We ran DFT (r2SCAN) on Mg2IrH6 (Fm-3m) and found that its net magnetization is 0.00 μ_B/atom.
When tetragonal Li5Ni2O2F5 (I4/mmm, no. 139) is calculated with r2SCAN+U fit to orders, the spin-wave bandwidth (total-energy mapping method) is 93 meV, the paramagnetic Curie temperature θp by total-energy mapping of magnetic orders is -281 K, the magnon speed from a fit to the energies of magnetic configurations is 38.1 km/s and the MFA antiferromagnetic transition temperature T_N by energy-mapping analysis is 343 K.
When tetragonal CrNb2O6 (P42/mnm, no. 136) is calculated with r2SCAN+U+rVV10, the maximum local moment m_max is 2.46 μ_B, the magnetization is 0.00 T and the energy by which FM order is favored over the best competing order is -2 meV per magnetic atom.
When rhombohedral CaSn(BO3)2 (R-3, no. 148) is calculated with r2SCANh, the formation enthalpy is -2.65 eV/atom.
We ran r2SCAN+rVV10 on tetragonal AgLaOTe (P4/nmm, no. 129) and found that its theoretical density is 7.38 g/cm^3 and its atomization energy per atom is 5.32 eV/atom.
When trigonal Sc2OCl (P3m1, no. 156) is calculated with r2SCAN+rVV10, the theoretical density is 3.60 g/cm^3 and the atomization energy per atom is 5.57 eV/atom.
We ran r2SCAN+U on cubic CsNiCl3 (Pm-3m, no. 221) and found that its theoretical density is 4.07 g/cm^3 and its E_compound − E_competing phases is 91 meV/atom.
We ran r2SCAN+U on Ruddlesden–Popper Sr2FeO3F and found that its theoretical density is 5.04 g/cm^3 and its E_compound − E_competing phases is 3 meV/atom.
We ran DFT (r2SCAN) on Sr4Hg3O7 (R-3m) and found that its formation enthalpy is -2.01 eV/atom.
When cubic LiRh6GaH (F-43m, no. 216) is calculated with DFT (r2SCAN), the volume is 12.3 Å³ per atom.
We ran r2SCAN+U on Mn2O3 (Fdd2) and found that its maximum local moment m_max is 3.36 μ_B, its magnetization is 1.84 T and its energy by which FM order is favored over the best competing order is 14 meV per magnetic atom. Experiment gives Mn2O3 (Pbca) an ordered moment of 3.1 μB (for Mn, 2 K, neutron powder diffraction).
We ran DFT (r2SCAN) on orthorhombic AcRhO3 (Pnma, no. 62) and found that its net magnetization is 0.00 μ_B/atom.
We ran DFT (r2SCAN) on rhombohedral Na5Li(O2)3 (R3m, no. 160) and found that its formation enthalpy is -1.18 eV/atom.
When Li3P7 (R3c) is calculated with hybrid DFT (HSE06), the calculated minimum vertical gap between the valence and conduction bands is 2.52 eV.
We ran spin-polarised G₀W₀@HSE06 on rock-salt MnO (Fm-3m) (start: HSE06) and found that its height of the lowest empty d state above the conduction band bottom from one-shot GW on top of HSE06 is 2.03 eV.
We ran DFT (r2SCAN) on rhombohedral La2Ce3P4Te (R-3m, no. 166) and found that its formation enthalpy is -1.82 eV/atom.